DFT results

Rh3Ni (space group P-6m2, hexagonal) by DFT-PBEsol -> average volume per atom 12.9 Å³ per atom
calcium cyanamide (space group R-3m, rhombohedral) by DFT-PBEsol -> directionally averaged hole effective mass (harmonic mean) 0.822 mₑ, arithmetic mean of the Voigt and Reuss shear moduli 19.84 GPa, E_Hill 54.69 GPa, single-crystal elastic constant C11 103.1 GPa, single-crystal elastic constant C12 38.18 GPa
α-tin, +1.6% equibiaxial strain in (110), other strain components zero by DFT-r2SCAN -> ⟨dNN⟩ 2.869 Å, minimum first-shell distance around Sn 2.869 Å, longest Sn–X distance (X = first-shell neighbor) 2.880 Å
CuAl3 (space group Pm-3m, cubic) by PET-OMAD-S (machine-learned potential) -> average volume per atom 14.7 Å³ per atom
L11 NiCu (space group R-3m) by DFT-r2SCAN (remark: doubtful) -> average DOS within approximately ±0.2 eV of the Fermi level 0.805 states/eV per atom, Drude plasma energy ħω_p along the c axis 4.803 eV
graphite (carbon) (space group P63/mmc, hexagonal), +1% equibiaxial strain in (0001), other strain components zero by r2SCAN+rVV10 -> ΔE vs. the undeformed cell 6.669 meV/atom, average of the two in-plane principal stresses (tension taken as positive) 12.35 GPa
AuCd (space group P63/mmc, hexagonal), at the lattice parameters of AuSn by DFT-r2SCAN -> bulk resistivity at room temperature 6.4 μΩ-cm
tantalum phosphide (space group P-6m2, hexagonal) by DFT-r2SCAN -> average DOS within approximately ±0.2 eV of the Fermi level 0.139 states/eV per atom, directionally averaged bare plasma frequency 2.147 eV, bare in-plane plasma frequency ωp,ab 1.910 eV, Drude plasma energy ħω_p along the c axis 2.555 eV, ⟨ρλ⟩ (orientational average) 50.93 10⁻¹⁶ Ω m², ab-plane ρ × λ 62.26 10⁻¹⁶ Ω m²
GeSiC2 (space group P-4m2, tetragonal), under uniaxial strain of +1% in the [001] direction by DFT-PBE -> me* 0.31 mₑ
Nowotny–Juza lithium zinc phosphide, at a pressure of 8 GPa by GW (G0W0@PBE) -> calculated Eg 1.75 eV; vs lab value: LiZnP (F-43m) at ambient pressure: band gap = 2.04 eV (direct)
wurtzite ZnTe (space group P63mc), at 1.5 GPa by DFT-PBEsol -> unit cell dimension a 4.239 Å, length of lattice vector c 6.986 Å, D_calc 5.895 g/cc, ⟨dNN⟩ 2.603 Å, minimum first-shell distance around Zn 2.603 Å, longest Zn–X distance (X = first-shell neighbor) 2.607 Å; vs lab value: ZnTe (F-43m) at ambient pressure: density = 5.51 g/cm³ (300 K); ZnTe (wurtzite, P63mc) at ambient pressure: a = 4.31, c = 7.09 Å (298 K)
Ga2AlN3 (space group I-4m2, tetragonal) by optB86b-vdW -> me* 0.21 mₑ
Ga2InP3 (space group P3m1, trigonal) by DFT-PBEsol -> bulk modulus 77 GPa
rocksalt scandium monosulfide, under uniaxial strain of +1.6% in the [001] direction by DFT (LDA) -> calculated Eg 0.00 eV; vs lab value: unstrained ScS (Fm-3m): band gap = 0 eV (metallic, no gap)
hexagonal molybdenum phosphide by vdW-DF-C09 -> average volume per atom 14.3 Å³ per atom; vs lab value: volume = 14.35 Å³/atom (diffraction)
Mo2ZrCN2 (space group P3m1, trigonal) by DFT-PBEsol (remark: without LO-TO splitting) -> ω_max(Γ) 660 1/cm